In experiments on unstrained ScN (Fm-3m), the volume is 11.46 Å³/atom (diffraction). According to revPBE+D3(BJ)-ATM, h-ScN in P63/mmc (-3% uniaxial strain along [0001]) has a volume of 12.9 Å³/atom.

According to DFT (PBEsol), ScInAg₂O₄ in #164 has a volume of 14.1 Å³/atom.

In the lab, LiMnPO4 (Pnma) shows a volume of 10.81 Å³/atom (diffraction). According to DFT (PBE), LiMnPO4 in Pnma has a volume of 11.1 Å³/atom.

At the r2SCAN meta-GGA level, Pb₂SrBaO₆ in #65 shows a volume of 15.3 Å³/atom.

At the MEAM (force field) level, CuCo in #65 (at a pressure of 20 GPa) (remark: doubtful: it relaxed to a cell whose proportions differ from the given one's by over 8%) shows a volume of 10.8 Å³/atom.

According to BLYP, CuInO in #67 has a volume of 20.4 Å³/atom.

According to DFT (PBEsol), K₅RbCl₆ in #12 (+1.5% equibiaxial strain in (100)) has a volume of 31.7 Å³/atom.

At the DFT (PBEsol) level, SrReH9 in P63/mmc shows a volume of 8.7 Å³/atom.

At the WC level, TiMoCoAl in Pmmm (-3% biaxial strain in the (010) plane) shows a volume of 13.2 Å³/atom.

In experiments on unstrained MoN (P63mc), the volume is 10.01 Å³/atom (diffraction). At the PET-OMAD-S (machine-learned potential) level, δ-MoN in #186 (+3.6% uniaxial deformation along [0001]) shows a volume of 9.9 Å³/atom.

At the DFT (PBE) level, GeSi₃ in #31 shows a volume of 21.1 Å³/atom.

According to DFT (PBEsol), W3Ag2 in Fmmm (+2.4% biaxial strain in the (100) plane) has a volume of 16.4 Å³/atom.

According to r2SCAN meta-GGA, Al₂Zn in #139 (at a pressure of 4 GPa) has a volume of 14.9 Å³/atom.

At the DFT (PBE) level, In₃P₂As in #44 shows a volume of 27.5 Å³/atom.

According to SevenNet-l3i5 (machine-learned potential), Mg2SeTe in R3m has a volume of 30.6 Å³/atom.

At the DFT (PBEsol) level, VZrN₂ in #164 shows a volume of 10.3 Å³/atom.